First-principles data

Q: What does DFT (r2SCAN) give for Ga2NiHf6 (P-62m, no. 189) (-1.5% [0001] uniaxial strain, lateral dimensions fixed) (remark: doubtful)?
A: The strain energy is 3.215 meV per atom.

Q: What does DFT (PBEsol) give for Ba2PbZr3O9 (C2) (+2.4% biaxial strain in the (100) plane)?
A: The cell volume per atom is 15.0 Å³ per atom.

Task: estimate the vdW-DF-cx result for NbTiVS6 (Cm, no. 8).
Answer: near-Fermi-level density of states (DOS, window half-width ≈ 0.2 eV) 0.565 states/eV per atom, degree of spin polarisation around EF -0.11 % and maximum local spin moment 0.951 μ_B

Q: What does PET-OMAD-S (machine-learned potential) give for Y2ScAlN4 (Cmmm)?
A: The formation energy from the elements is -1.55 eV atom⁻¹.

Task: estimate the DFT (r2SCAN) result for ordered Sn0.5Ge0.5P (I-42d, no. 122).
Answer: near-Fermi-level density of states (DOS, window half-width ≈ 0.2 eV) 0.215 states/eV per atom

Task: estimate the rVV10 result for C7H6FN3O4S2 (P1, no. 1) (under biaxial strain of +2.4% in the (001) plane) (remark: doubtful).
Answer: electron effective mass m* 4.62 mₑ

Task: estimate the B1WC result for AlAgMgSe3 (Cc, no. 9) (remark: doubtful: it includes the strain energy of another functional's geometry).
Answer: energy relative to the Cm ordering with 71% unlike pairs -9.866 meV per atom

Q: What does LAK give for AlGa3NSb3 (R3m, no. 160)?
A: The near-Fermi-level density of states (DOS, window half-width ≈ 0.2 eV) is 0.124 states/eV per atom.

Task: estimate the DFT (PBEsol) result for KNaSrCaBr6 (R3).
Answer: cell volume per atom 34.0 Å³ per atom

Q: What does DFT (PBEsol) give for Rh3V2 (I4/mmm, no. 139) (at the lattice parameters of V2Pd3)?
A: The near-Fermi-level density of states (DOS, window half-width ≈ 0.2 eV) is 1.323 states/eV per atom.

Task: estimate the DFT (LDA) result for CuZrF6 (Fm-3m, no. 225) (at the lattice parameters of ZrAuF6).
Answer: net magnetization 0.12 μB per atom

Q: What does MACE-MPA-0 (machine-learned potential) give for AlHgCuTe3 (Cm, no. 8)?
A: The Hill shear modulus is 17.08 GPa, the VRH Young's modulus is 45.20 GPa, the Hill-averaged Poisson ratio is 0.323, the longitudinal wave velocity of the polycrystalline aggregate is 3.301 km/s, the transverse acoustic velocity vT in polycrystalline form is 1.688 km/s and the ΘD (elastic) is 179.0 K.

Task: estimate the GLLB-SC result for scheelite-type zirconium germanate (under biaxial strain of -1% in the (001) plane).
Answer: electron effective mass m* 0.89 mₑ

Task: estimate the DFT (PBEsol) result for CsCl-type plutonium monosulfide.
Answer: near-Fermi-level density of states (DOS, window half-width ≈ 0.2 eV) 1.929 states/eV per atom, mean magnitude of the group velocity on the Fermi surface 1.098 10⁵ m/s, degree of spin polarisation around EF 88.68 % and maximum local spin moment 5.542 μ_B

Q: What does DFT (PBEsol) give for CaTl2Se2O8 (R-3m)?
A: The hole effective mass mh* harmonically averaged over directions is 1.791 mₑ, the elastic stiffness c11 is 51.26 GPa, the elastic stiffness c12 is 46.13 GPa, the elastic stiffness c13 is 20.81 GPa and the elastic stiffness c33 is 45.52 GPa.

Task: estimate the HSE06+D3 result for ordered BBr1.5I1.5 (Pm, no. 6).
Answer: calculated bandgap 4.02 eV

Task: estimate the r2SCAN+D3(BJ) result for oxygen (O) (I4/mmm, no. 139).
Answer: cell volume per atom 10.5 Å³ per atom

Q: What does hybrid DFT (HSE06) give for IrMn3Ag2 (Pm) (-2% biaxial strain in the (001) plane)?
A: The near-Fermi-level density of states (DOS, window half-width ≈ 0.2 eV) is 0.387 states/eV per atom, the degree of spin polarisation around EF is -16.31 % and the maximum local spin moment is 4.513 μ_B.

Experiment gives Al2SiO5 (Pnnm) a volume of 10.70 Å³/atom (298 K, diffraction).
Task: estimate the SevenNet-0+D3(BJ) (machine-learned potential) result for andalusite (Al2SiO5).
Answer: cell volume per atom 10.8 Å³ per atom

Task: estimate the PET-OMat-S (machine-learned potential) result for Mn2Ru2PdPt5Ni6 (Fmm2) (remark: without LO-TO splitting).
Answer: ω_max(Γ) 248 cm^-1

Task: estimate the LDA (VWN) result for ordered BaS0.5Te0.5 (P4/nmm, no. 129).
Answer: calculated bandgap 1.56 eV

Task: estimate the PET-OMat-S+D3(BJ) (machine-learned potential) result for carbon diselenide (CSe2) (Cmce, no. 64) (at 1 gigapascals).
Answer: ΔH relative to R-3c -8.940 meV per atom

Task: estimate the DFT (r2SCAN) result for AuCs2H5 (I4mm, no. 107) (under biaxial strain of -3% in the (001) plane).
Answer: hole effective mass mh* harmonically averaged over directions 1.354 mₑ, strain energy 2.266 meV per atom and mean in-plane stress (negative in compression) -0.536 GPa

Q: What does HSEsol give for Ir8Si (I4/mmm, no. 139)?
A: The near-Fermi-level density of states (DOS, window half-width ≈ 0.2 eV) is 0.784 states/eV per atom.

Task: estimate the DFT (LDA) result for ordered AgSn0.5Ge0.5SiP3 (P1, no. 1) (P1 atomic arrangement with 43% mixed pairs) (remark: doubtful: it includes the strain energy of another functional's geometry).
Answer: formation energy from the elements -0.04 eV atom⁻¹

Q: What does DFT (PBEsol) give for Pb3ZrTi2O9 (Cm)?
A: The cell volume per atom is 13.1 Å³ per atom.

Measurements on unstrained ZnV2O6 (C2/m) find a smallest direct gap of 2.6 eV (powder, diffuse reflectance).
Q: What does hybrid DFT (HSE06) give for brannerite-type zinc metavanadate (under biaxial strain of -1.5% in the (010) plane)?
A: The calculated minimum direct band gap is 3.623 eV.

Q: What does DFT (r2SCAN) give for GaCoMg (P4/nmm, no. 129)?
A: The elastic stiffness c33 is 140.6 GPa, the elastic stiffness c44 is 24.37 GPa, the Hill-averaged Poisson ratio is 0.295, the longitudinal wave velocity of the polycrystalline aggregate is 4.983 km/s, the transverse acoustic velocity vT in polycrystalline form is 2.686 km/s and the ΘD (elastic) is 356.9 K.

In the lab, FePt3 (Cu3Au type, Pm-3m) shows an ordered moment of 3.3 μB (for Fe, atomically ordered, neutron diffraction).
Task: estimate the HSE12s result for FePt3 (I4/mmm).
Answer: near-Fermi-level density of states (DOS, window half-width ≈ 0.2 eV) 0.528 states/eV per atom, degree of spin polarisation around EF -46.66 % and maximum local spin moment 3.908 μ_B

Task: estimate the OFR2 result for LaZn3Al (I4mm).
Answer: calculated bandgap 0.00 eV

Q: What does DFT (PBEsol) give for VLaSrO4 (Cmmm, no. 65)?
A: The cell volume per atom is 13.1 Å³ per atom.

Task: estimate the PET-OMat-S (machine-learned potential) result for AuY (Cmcm, no. 63).
Answer: bulk modulus B0 80 GPa